Ta2Al3C4 (P63/mmc), +1% biaxial strain in the (11-20) plane by MACE-MPA-0 (machine-learned potential) => volume 11.4 A^3/atom
Hf3TiO8 (P4/mmm, no. 123), P = 20 GPa by PET-MAD-S 1.6 (machine-learned potential) => volume 9.7 A^3/atom
zinc-blende ZnS, (001) plane strained biaxially by -1.5% by Stillinger-Weber (force field) => volume 19.5 A^3/atom [lab value: unstrained ZnS (F-43m): volume = 19.78 Å³/atom (diffraction)]
Mo2O3S3 (C2/m, no. 12), P = 5 GPa by CHGNet 0.3.0 (machine-learned potential) => volume 18.8 A^3/atom
BiSb3Se4Te2 (R3m, no. 160) by PBE+D3(BJ) => volume 28.4 A^3/atom
ZrWZn6 (P4/mmm, no. 123) by DFT (LDA) => volume 14.2 A^3/atom
LaCo2As2 (I4/mmm, no. 139), (001) plane strained biaxially by -1.5% by SevenNet-0 (machine-learned potential) => volume 17.5 A^3/atom [lab value: unstrained LaCo2As2 (I4/mmm): volume = 17.21 Å³/atom (298 K, diffraction)]
Mg2ZnN2 (I4/mmm) by DFT (PBEsol) => volume 11.9 A^3/atom
HfTiSi2C4 (P3m1), -3% biaxial strain in the (0001) plane by DFT (PBE) => volume 12.0 A^3/atom
In5As2Sb3 (R3m), at 0.5 GPa by PET-OMAD-S (machine-learned potential) => volume 31.7 A^3/atom
In2GaSb2As (Imm2, no. 44) by DFT (PBEsol) => volume 30.4 A^3/atom
HfGeO4 (I41/a, no. 88) by DFT (PBEsol) => volume 10.2 A^3/atom [lab value: volume = 10.34 Å³/atom (diffraction)]
Sc2O3 (R-3c, no. 167) by rigid-ion Morse (force field) => volume 11.7 A^3/atom [lab value: Sc2O3 (Ia-3): volume = 11.89 Å³/atom (296 K, diffraction)]
Sn7C4Ge3 (R3m, no. 160), P = 3 GPa by PET-OMAD-S (machine-learned potential) (remark: doubtful: it relaxed to a cell whose proportions differ from the given one's by over 8%) => volume 19.7 A^3/atom
KCo2Zn9 (P6/mmm) by DFT (PBEsol) => volume 17.0 A^3/atom
NaNbO2 (P-6m2, no. 187) by SevenNet-0 (machine-learned potential) => volume 12.6 A^3/atom [lab value: NaNbO2 (P63/mmc): volume = 11.01 Å³/atom (diffraction)]
TiMoN2 (P-6m2, no. 187) by DFT (r2SCAN) => volume 11.3 A^3/atom
Pd2GeSi (P21, no. 4), (001) plane strained biaxially by +1.2% by DFT (PBEsol) => volume 14.9 A^3/atom
Cd2SSe (Cm, no. 8) by PET-MAD-S 1.6 (machine-learned potential) => volume 27.0 A^3/atom
PbZrO3 (Pm-3m, no. 221), P = 20 GPa by SCAN => volume 13.0 A^3/atom [lab value: PbZrO3 (Pbam) at ambient pressure: volume = 14.27 Å³/atom (100 K, diffraction)]
MgCu2 (I4/mmm) by DFT (r2SCAN) => volume 13.8 A^3/atom [lab value: MgCu2 (Fd-3m): volume = 14.42 Å³/atom (diffraction)]
Sn3Sb2 (Pn-3m, no. 224), (001) plane strained biaxially by +1% by DFT (PBEsol) => volume 35.2 A^3/atom
IrAs (P63/mmc, no. 194) by DFT (PBEsol) => volume 16.4 A^3/atom
Ge2SSe (P4/mmm) by revTPSS => volume 20.5 A^3/atom
GeSi5N8 (I-4, no. 82) by DFT (PBEsol) => volume 9.9 A^3/atom
SrLaCuO4 (I4mm, no. 107) by DFT (r2SCAN) => volume 13.1 A^3/atom
HfTi3Si4 (Pm, no. 6), (001) plane strained biaxially by +2% by PW91 => volume 16.0 A^3/atom
Fe3PdNi2 (C2/m, no. 12), (001) plane strained biaxially by -1% by DFT (PBEsol) => volume 11.5 A^3/atom
ZnIn2Te4 (I-4, no. 82), P = 6 GPa by DFT (PBEsol) => volume 28.5 A^3/atom
Ga4Al2PAs5 (Cm, no. 8) by DFT (PBEsol) => volume 22.3 A^3/atom
TiWSe5 (I4mm, no. 107) by PET-OMat-S (machine-learned potential) => volume 38.1 A^3/atom
HgZn2Sn3P6 (P-4m2), +3% biaxial strain in the (001) plane by PET-OMat-S (machine-learned potential) => volume 24.9 A^3/atom